First-principles data

Calculations on monoclinic HgAg2GeTe2Se2 [C2] with HSE06 hybrid DFT yield a calculated least direct gap of 0.58 eV.

Calculations on high-temperature germanium diselenide with HSE06 hybrid DFT yield a calculated least direct gap of 2.44 eV and a calculated band gap with spin-orbit coupling of 2.37 eV. In the lab, it shows a band gap of 2.74 eV (at an unstated temperature) and a band gap of 2.5 eV (crystalline).

Calculations on triclinic W2FeLi2O8 [P-1] with HSE06 hybrid DFT yield a calculated least direct gap of 2.49 eV and a calculated band gap with spin-orbit coupling of 2.43 eV.

With PBE0, we obtain for rhombohedral IrY3O6 [R-3] a calculated least direct gap of 4.70 eV, a density of 6.75 g/cm³ and an energy above competing phases of 38 meV/atom.

Calculations on monoclinic Zn2Si2AsP3 [C2] with HSE06 hybrid DFT yield a calculated least direct gap of 1.91 eV, a calculated band gap with spin-orbit coupling of 1.90 eV, a density of 3.74 g/cm³ and an energy above competing phases of 4 meV/atom.

With HSE06 hybrid DFT, we obtain for post-perovskite magnesium metagermanate a calculated least direct gap of 4.79 eV and a calculated band gap with spin-orbit coupling of 4.77 eV. Measurements on MgGeO3 (Pbca) find an optical gap of 5.68 eV (polycrystal, 295 K, diffuse reflectance).

With r2SCAN+rVV10, we obtain for defect stannite zinc gallium selenide a calculated least direct gap of 1.61 eV. In the lab, it shows a band gap of 2.44 eV (defective stannite, single crystal, 0 K, temperature-dependent optical absorption).

With HSE06 hybrid DFT, we obtain for tetragonal cerium(IV) silicate [I41/amd] a calculated least direct gap of 3.39 eV, a density of 5.14 g/cm³ and an energy above competing phases of 23 meV/atom.